DFT results

When tetragonal PbTiO3 (P4mm, no. 99) is calculated with DFT (LDA), the volume is 12.0 Å³/atom. Experiment gives it a volume of 12.62 Å³/atom (298 K, diffraction).
When Ta4WVC6 (P3m1, no. 156) ((0001) plane strained biaxially by -3.6%, remaining dimensions unchanged) is calculated with PET-MAD-S 1.6 (machine-learned potential), the energy relative to the unstrained cell is 57.99 meV/atom and the mean in-plane stress, positive in tension is -26.95 GPa.
When VTa2NbO8 (Cmm2, no. 35) ((001) in-plane biaxial strain of +2%) is calculated with DFT-PBEsol, the density of states within about 0.4 eV of the Fermi level is 0.381 states/eV per atom, the spin polarisation near the Fermi level is 28.67 %, the largest spin moment on one atom is 1.946 μB and the mean in-plane stress, positive in tension is 7.028 GPa.
When CdSnO3 (C2/m, no. 12) is calculated with DFT-r2SCAN (remark: doubtful), the hole mass (harmonic mean over directions) is 1.533 m_e.
When Mn2CoNiP2 (Pmn2_1, no. 31) ((001) plane strained biaxially by +4.5%, remaining dimensions unchanged) is calculated with DFT-PBEsol, the net magnetic moment is 0.90 μB/atom.
We ran MACE-MPA-0 (machine-learned potential) on W3Pt2Si4 (C2/m, no. 12) (remark: without LO-TO splitting) and found that its highest zone-center phonon frequency is 344 cm-1.
When ordered Si0.5Ge0.5 (P6_3/mmc, no. 194) (under uniaxial strain of +2.4% in the [11-20] direction) is calculated with DFT-PBEsol (remark: doubtful: the gap is so narrow that the bands may be crossed or inverted), the calculated band gap is 0.14 eV. Experiment gives Si0.5Ge0.5 (alloy, amorphous) an optical gap of 1.43 eV (film, hydrogenated a-Si,Ge:H, about 50 at.% Ge, magnetron sputtered, Tauc plot).
When Fe2CoPd (R-3m) (on the lattice of Fe2CoNi) is calculated with DFT-PBEsol, the resistivity times mean free path, ρλ (mean over directions) is 5.630 10⁻¹⁶ Ω m², the resistivity times mean free path, ρλ (in the basal plane) is 4.887 10⁻¹⁶ Ω m² and the resistivity times mean free path, ρλ (along c) is 8.092 10⁻¹⁶ Ω m².
We ran DFT-PBEsol on a nanosheet of GeSSe and found that its work function is 5.68 eV.
We ran r²SCAN+D3(BJ) on LiCl (I4/mmm, no. 139) and found that its calculated band gap is 6.52 eV. Experimentally, LiCl (NaCl structure, Fm-3m) has a band gap of 9.4 eV.
We ran PBE+D3(BJ) on ordered NbS0.75Se1.25 (P3m1, no. 156) ((0001) in-plane biaxial strain of -1.5%) (remark: doubtful: the average over energy may be far from the value at the Fermi level itself, and can even change the other way) and found that its density of states within about 0.4 eV of the Fermi level is 0.689 states/eV per atom.
We ran DFT-PBEsol on ordered Sn0.5Ge0.5 (I2_12_12_1, no. 24) ((001) in-plane biaxial strain of -0.8%) and found that its volume is 28.2 Å³/atom.